formula; symmetry; case; observed; method; remark; highest Γ-point phonon frequency [1/cm]
orthorhombic Sc2HfRu3Si3; Amm2, No. 38; -; -; GGA-PBEsol; without LO-TO splitting; 412
tetragonal LiTl4F5; I4/m, No. 87; -; -; GGA-PBEsol; without LO-TO splitting; 419
trigonal K3NaMoWO8; P3m1, No. 156; ε_[11-20] = +1%, uniaxial; -; r²SCAN; without LO-TO splitting; 958
tetragonal Zr2RhHg; P4/mmm, No. 123; -; -; LDA; without LO-TO splitting; 195
anticotunnite lithium sulphide; -; -0.5% (100) biaxial strain; unstrained Li2S (Fm-3m): highest zone-centre phonon = 373 cm⁻¹ (powder, Raman spectroscopy); GGA-PBEsol; without LO-TO splitting; 478
trigonal Sn2PtS5Se; P3m1, No. 156; -; -; rVV10; without LO-TO splitting; 326
monoclinic HgCdS2; Cm, No. 8; -; -; Stillinger-Weber (force field); without LO-TO splitting; 370
cubic copper(I) tetracyanoborate; P-43m, No. 215; ε_[001] = -3%, uniaxial; -; r2SCAN+D4; without LO-TO splitting; 2330
orthorhombic CSe; Pnma, No. 62; P = 1.5 GPa; -; vdW-DF2; without LO-TO splitting; 985
tetragonal magnesium acetylide; P42/mnm, No. 136; biaxially strained by +1% in the (001) plane, cell otherwise fixed; -; r²SCAN; without LO-TO splitting; 1961
tetragonal Sr2CuInO3Te; P4/nmm, No. 129; -; -; GGA-PBEsol; without LO-TO splitting; 605
chalcopyrite copper aluminum telluride; -; -2.4% (001) biaxial strain; -; GGA-PBEsol; without LO-TO splitting; 329
Na2SeO4; I-42m; -; -; GGA-PBEsol; without LO-TO splitting; 844
tetragonal Zn5S2Te3; I-4m2, No. 119; -; -; MACE-MPA-0 (machine-learned potential); without LO-TO splitting; 252
zinc blende cadmium(II) oxide; -; P = 6 GPa; CdO (rocksalt, Fm-3m) at ambient pressure: highest zone-centre phonon = 262 cm⁻¹ (infrared measurements); r²SCAN; without LO-TO splitting; 378
tetragonal lanthanum copper oxysulfide; P4/nmm, No. 129; -; -; GGA-PBEsol; without LO-TO splitting; 464
trigonal Co5Pd; P-3m1, No. 164; -; -; HSE06; "doubtful: the run may have ended in a false, metastable or unconverged electronic or spin state; without LO-TO splitting"; 286
gamma′-trinickel aluminide; -; +2.4% (110) biaxial strain; -; HSE06; without LO-TO splitting; 327
rock-salt ZrC; Fm-3m; -1% uniaxial strain along [111]; unstrained ZrC (Fm-3m): zone-centre TO phonon = 13 THz (zone-centre optical mode, TO and LO not distinguished); rev-vdW-DF2; without LO-TO splitting; 435
tetragonal W3Fe5; P4/mmm, No. 123; -; -; MACE-MPA-0 (machine-learned potential); without LO-TO splitting; 205
P; R-3m; at 4 GPa; P (orthorhombic A17 black phosphorus, Cmce) at ambient pressure: highest zone-centre phonon = 467 cm⁻¹ (Raman); r2SCAN+D3(BJ); without LO-TO splitting; 614
Y2In2GaN5; R-3m; -; -; GGA-PBEsol; without LO-TO splitting; 577
orthorhombic La3YAs4; Cmmm, No. 65; lattice fixed to that of La3YSb4; -; GGA-PBEsol; without LO-TO splitting; 149
tetragonal cadmium silicon arsenide; P-4m2, No. 115; -; -; GGA-PBEsol; without LO-TO splitting; 407